First-principles data

With RPA@r²SCAN, we obtain for Si7Ge (P-43m) a mixing enthalpy (reference states: Ge and Si, both in space group Fd-3m) of -0.709 meV per atom.

With PBEsol, we obtain for orthorhombic SnSTe (I2$_1$2$_1$2$_1$) (ε = -3% along [100], all other strain components zero) a lowest Γ-point phonon frequency excluding acoustic modes (imaginary reported as negative) of -32.94 cm-1.

Calculations on monoclinic lead tin zinc selenide (Pb$_2$SnZnSe$_4$) (Pm) (using the Pb$_2$SnZnS$_4$ cell parameters) with optB88-vdW yield a calculated smallest direct gap of 0.991 eV.

With MS2, we obtain for AuMg2N (R-3m, No. 166) a calculated band gap of 0.00 eV.

Calculations on tetragonal ordered CdS$_{0.5}$Te$_{0.5}$ (P-4m2) (uniaxial strain ε = +2.4% along [100]) with GLLB-SC yield a calculated band gap of 1.21 eV.

With PET-OMAD-S+D3(BJ) (machine-learned potential), we obtain for trigonal GaBP$_2$ (P3m1) (+3% biaxial strain parallel to (0001)) a lowest Γ-point phonon frequency excluding acoustic modes (imaginary reported as negative) of 63.23 cm-1.

With PBEsol, we obtain for rhombohedral indium gallium aluminum oxide (InGa$_2$AlO$_6$) (R-3) (under an applied pressure of 10 GPa) a volume per atom of 10.0 Å^3/atom.

Calculations on tetragonal calcium silver sulfide (CaAg$_2$S$_2$) (I4$_1$/amd) with PBEsol (remark: without LO-TO splitting) yield a maximum zone-center phonon frequency (no LO-TO splitting) of 352 cm-1.

With BLYP, we obtain for tetragonal V-Co compound V$_2$Co (I4/mcm) a density of electronic states g(E) within roughly 0.2 eV on either side of the Fermi level of 1.228 states/eV per atom.

Calculations on rhombohedral MgLiSeCl (R3m) with PET-OMAD-S (machine-learned potential) yield an enthalpy of formation of -1.48 eV/atom.

With r²SCANh, we obtain for monoclinic NiC$_2$N$_2$SeS (Cm) a calculated band gap of 2.13 eV.

Calculations on orthorhombic IrAsTe (Pmn2$_1$) (+1% biaxial strain parallel to (100)) with r2SCAN yield a maximum first-shell As–neighbour separation r$_{max}$ of 2.690 Å and a strain perpendicular to the (100) plane of -0.665 %.

With PBEsol, we obtain for tetragonal strontium palladium gold silicide (SrPdAuSi$_2$) (I-4m2) a C$_{33}$ of 173.1 GPa, a C$_{44}$ of 57.16 GPa, a Poisson's ratio (Voigt–Reuss–Hill average) of 0.303, a polycrystalline longitudinal elastic wave velocity v$_l$ of 4.584 km/s, a speed of sound (shear waves, polycrystal) of 2.436 km/s and a θ$_D$ from elastic constants of 305.5 K.

Calculations on triclinic ordered TiS$_{0.5}$Se$_{1.5}$ (P-1) with r²SCAN+rVV10 yield a calculated density of 4.574 g/cc, an average nearest-neighbor distance of 2.458 Å, a cell length a of 6.566 Å, a lattice parameter b of 7.003 Å, a c lattice constant of 7.004 Å and a ⟨d$_{NN}$⟩ (Ti site, 6-fold coordination) of 2.517 Å.

With PBEsol, we obtain for hexagonal Mg-Ag-Al compound Mg$_2$AgAl (P6$_3$/mmc) (remark: without LO-TO splitting) a maximum zone-center phonon frequency (no LO-TO splitting) of 291 cm-1.

With r2SCAN, we obtain for BaMgAu2Al2 (P-3m1) a room-temperature resistivity of 14.1 micro-ohm cm.

Calculations on monoclinic HgCd$_3$Sb$_4$As$_2$P$_2$ (Cm) with AM05 yield an enthalpy of formation of 0.12 eV/atom.

With HSE06, we obtain for TiIrPtNi (Pmmm) (remark: without LO-TO splitting) a maximum zone-center phonon frequency (no LO-TO splitting) of 243 cm-1.

With PBEsol, we obtain for Li3Te (Pm-3m) a density of electronic states g(E) within roughly 0.2 eV on either side of the Fermi level of 0.162 states/eV per atom, a direction-averaged Drude plasma frequency of 3.800 eV and a direction-averaged ρλ of 26.70 10⁻¹⁶ Ω m².

With HISS, we obtain for orthorhombic NbTaP$_2$O$_{10}$ (Amm2) a K$_0$ of 142 GPa.

Calculations on MgO (R3m) (on the lattice of ZnO) with MACE-MPA-0 (machine-learned potential) (remark: without LO-TO splitting) yield a maximum zone-center phonon frequency (no LO-TO splitting) of 582 cm-1. In the lab, unstrained MgO (rocksalt, Fm-3m) shows a highest zone-centre phonon of 401 cm⁻¹ (powder, IR absorption).

Calculations on cubic ordered FeSn$_{0.5}$Ge$_{0.5}$ (Fm-3m) with mBEEF yield an enthalpy of formation of 0.28 eV/atom.

With PBEsol, we obtain for rhombohedral In$_4$ZnP$_4$Se (R3m) (remark: without LO-TO splitting) a maximum zone-center phonon frequency (no LO-TO splitting) of 350 cm-1.

With MACE-MPA-0 (machine-learned potential), we obtain for Ba2Sc2O5 (C2/m) a volume per atom of 17.2 Å^3/atom.